Calculated properties

When ZrSnO$_{4}$ in P2/c, #13 is calculated with r2SCAN+rVV10, the net magnetization is 0.0 μB per atom. We ran r2SCAN on ScTiN$_{2}$ in R-3m, #166 and found that its average volume per atom is 10 Å^3/atom. We ran r2SCAN+rVV10 on Na$_{2}$CaSb$_{2}$ in P4$_{2}$/mnm, #136 and found that its average volume per atom is 29 Å^3/atom. We ran HSE06 on half-Heusler LiInSn in F-43m and found that its calculated E$_{g}$^dir is 0.12 eV. We ran r2SCAN+rVV10 on KNiAlF$_{6}$ in C2/m, #12 and found that its calculated band gap is 3.5 eV. We ran HSE06 on LiSiB in F-43m and found that its calculated E$_{g}$^dir is 2.86 eV and its ρ$_{calc}$ is 2.31 g/cm³. We ran r2SCAN on Pb2Sn3Te5 in R3m and found that its formation energy from the elements is -0.4 eV atom⁻¹. We ran HSE06 on dolomite-type CaSn(BO$_{3}$)$_{2}$ and found that its calculated band gap is 5.9 eV. We ran DD-r2SCANH with spin-orbit coupling on Tl$_{3}$Ta$_{3}$O$_{6}$(BO$_{3}$)$_{2}$ in P-62m, #189 and found that its calculated band gap is 4.0 eV. We ran r2SCAN on DyPt4Pb intermetallic in F-43m, no. 216 and found that its formation energy from the elements is -0.8 eV atom⁻¹. We ran PBE on monoclinic CaSi$_{2}$O$_{5}$ and found that its net magnetization is 0.0 μB per atom. We ran HSEsol on AgAl$_{5}$Se$_{8}$ in Cm, #8 and found that its net magnetization is 0.0 μB per atom. Experiment gives PbBiO2Cl (alloy, I4/mmm) a band gap of 2.4 eV (absorption edge in diffuse reflectance at ambient pressure). We ran r2SCAN+rVV10 on PbBiO$_{2}$Cl in P4/mmm, #123 and found that its calculated band gap is 1.5 eV. We ran r2SCAN on ZrMo$_{2}$O$_{8}$ in P-3m1, #164 and found that its net magnetization is 0.0 μB per atom. Experimentally, AgAsS2 (R-3) has a volume of 21.44 Å³/atom (diffraction). When AgAsS$_{2}$ in Cc, #9 is calculated with PBE, the average volume per atom is 22 Å^3/atom. We ran revPBE+D3 on SiH$_{3}$F in P2$_{1}$/c, #14 and found that its average volume per atom is 13 Å^3/atom. When MgAl$_{2}$H$_{8}$ in C2/m, #12 is calculated with HSE06, the calculated E$_{g}$^dir is 4.46 eV. We ran r2SCAN+U on NaCuNiF6 in P312 (remark: the magnetic order is undecided) and found that its maximum local magnetic moment is 1.77 μ_B, its μ_0M_s is 0.42 T and its lowest energy among non-FM spin configurations, referenced to FM is 0.0 meV per magnetic atom. We ran PBEsol on Lu$_{2}$Co$_{9}$Pt$_{7}$ in I4/mmm, #139 and found that its ρ$_{calc}$ is 15.45 g/cm³ and its DOS(E$_{F}$) is 0.97 per eV per atom. When YFe3Ir2 in P6/mmm is calculated with PBE, the maximum local magnetic moment is 2.51 μ_B, the μ_0M_s is 0.00 T, the magnitude of the spin polarization at the Fermi level is 0.0 % and the lowest energy among non-FM spin configurations, referenced to FM is -55 meV per magnetic atom. We ran DD-r2SCANH with spin-orbit coupling on Li$_{2}$CuN in Pbcm, #57 and found that its DD-r2SCANH minimum direct gap minus fundamental gap is 0.12 eV. When La$_{3}$CO$_{2}$I$_{3}$ in C2/m, #12 is calculated with r2SCAN+rVV10, the net magnetization is 0.0 μB per atom. We ran r2SCAN on KTcO(PO$_{4}$) in Cm, #8 and found that its ρ$_{calc}$ is 3.43 g/cm³ and its E$_{coh}$ is 5.16 eV atom⁻¹. When SrBiO$_{2}$Cl in Cmcm, #63 is calculated with an optimally tuned hybrid (PBE-based), the optimally tuned short-range exact-exchange fraction is 21.6 % and the spread Ω of the Wannier function used in the optimal tuning is 1.15 Å². We ran r2SCAN on K$_{2}$SnGe$_{2}$O$_{7}$ in C2/c, #15 and found that its net magnetization is 0.0 μB per atom. When SrGaTaO$_{5}$ in C2/c, #15 is calculated with r2SCAN, the net magnetization is 0.0 μB per atom. When Rh$_{3}$Sn in I4/mmm, #139 is calculated with r2SCAN, the G is 98 GPa and the Young's modulus E is 256 GPa. We ran r2SCAN+rVV10 on RbMgBi in P4/nmm and found that its formation energy from the elements is -0.6 eV atom⁻¹. We ran HSE06 on Hg$_{2}$WO$_{4}$ in P2/c, #13 and found that its calculated E$_{g}$^dir is 3.48 eV. We ran r2SCAN on ThIrAl in P-62m, #189 and found that its average volume per atom is 21 Å^3/atom. Experiment gives Si2Te3 (hexagonal, P-31c) a density of 4.5 g/cm³. We ran r2SCAN+rVV10 on Si2Te3 in P-31m and found that its ρ$_{calc}$ is 4.42 g/cm³ and its E$_{coh}$ is 3.50 eV atom⁻¹. When AcCrAsF in P4/nmm, #129 is calculated with r2SCAN, the maximum local magnetic moment is 3.54 μ_B, the μ_0M_s is 0.00 T, the magnitude of the spin polarization at the Fermi level is 0.0 % and the lowest energy among non-FM spin configurations, referenced to FM is -621 meV per magnetic atom.